We ran HSE06 on MgScNO (P4/mmm) (+1.2% uniaxial strain along [001]) and found that its theoretical band-gap energy is 2.0 eV.
When Ru2CuPtO8 (No. 71) (-1.5% biaxial strain in the (100) plane) is calculated with r2SCAN+SOC, the average volume per atom is 10 Å³/atom.
When In4GaP5 (No. 82) is calculated with PBEsol, the m_h* (harmonic average over directions) is 0.137 m₀, the Hill shear modulus is 35.49 GPa, the polycrystalline Young's modulus (Hill) is 91.05 GPa, the C11 is 109.5 GPa and the C12 is 45.78 GPa.
We ran r2SCAN+SOC on NiCo2Pt (No. 123) and found that its net magnetization is 1.3 μB/atom.
When MgHfF6 (No. 225) is calculated with PET-MAD-S 1.6+D3(BJ) (machine-learned potential), the polycrystalline longitudinal elastic wave velocity v_l is 5.662 km s⁻¹, the v_t (polycrystal) is 3.100 km s⁻¹ and the Θ_D (elastic) is 411.4 K.
When CaPbTe2 (R-3m) is calculated with PBEsol, the m_h* (harmonic average over directions) is 0.249 m₀, the Hill shear modulus is 23.86 GPa, the polycrystalline Young's modulus (Hill) is 60.26 GPa, the C11 is 71.01 GPa and the C12 is 21.30 GPa.
We ran HSE06 on InGa2AlAs4 (No. 25) (-0.8% biaxial strain in the (001) plane) (remark: without LO-TO splitting) and found that its highest Γ-point phonon frequency is 380 cm^-1.
We ran rev-vdW-DF2 on Ba4AlGaTe8 (No. 6) and found that its formation energy from the elements is -1.2 eV atom⁻¹.
When WCr2 (No. 227) is calculated with LDA, the density of states N(E) averaged over approximately E_F ± 0.2 eV is 1.500 states/eV per atom.
We ran PBEsol on WVC2 (No. 157) (on the lattice of WTiC2) and found that its bulk resistivity at room temperature is 55 μΩ·cm.
When Rb2CsIrO6 (No. 225) is calculated with LDA, the effective mass of electrons is 0.97 m₀.
When β-molybdenum monoboride (No. 63) (-0.5% biaxial strain in the (010) plane) is calculated with r2SCAN, the average volume per atom is 10 Å³/atom. When unstrained MoB (I41/amd) is measured, the volume is 10.23 Å³/atom (diffraction).
When Na2TeBr3Cl3 (No. 8) is calculated with HSE06 (remark: without LO-TO splitting), the highest Γ-point phonon frequency is 272 cm^-1.
When Ti3Si4C7 (R3m) is calculated with PBEsol, the average volume per atom is 11 Å³/atom.
We ran HSE06 on La3YPSbBi2 (No. 6) and found that its theoretical band-gap energy is 0.0 eV.
We ran LDA on TiAg2In (No. 10) and found that its theoretical band-gap energy is 0.0 eV.
We ran PBEsol on fergusonite lutetium orthotantalate (No. 15) (-2.4% biaxial strain in the (001) plane, other dimensions held) and found that its static relative permittivity is 19. Measurements on unstrained LuTaO4 (M'-type fergusonite, P2/a, P2/c) find a static permittivity of 16.2 (ceramic, 300 K, infrared reflectivity fit).
We ran PBEsol on GaAl2As3 (I-4m2) and found that its average volume per atom is 23 Å³/atom.
When Sc3RhGa2 (No. 123) is calculated with HSE06 (remark: doubtful: it includes the strain energy of another functional's geometry), the formation energy from the elements is -0.9 eV atom⁻¹.
When InAlS2 (No. 9) is calculated with HSE06, the theoretical band-gap energy is 1.4 eV.
When GaAsS4 (No. 82) is calculated with r2SCAN, the average volume per atom is 24 Å³/atom.
We ran r2SCAN on Mo3WO12 (Cm) (at 4 GPa) and found that its longest Mo–neighbour distance in the first coordination sphere is 1.785 Å and its ΔV/V_0 is -2.847 %.
We ran HISS on TiSnPt2Se8 (No. 10) and found that its theoretical band-gap energy is 0.8 eV.
We ran r2SCAN on Zr3Ru2NbN6 (No. 156) and found that its formation energy from the elements is -1.1 eV atom⁻¹.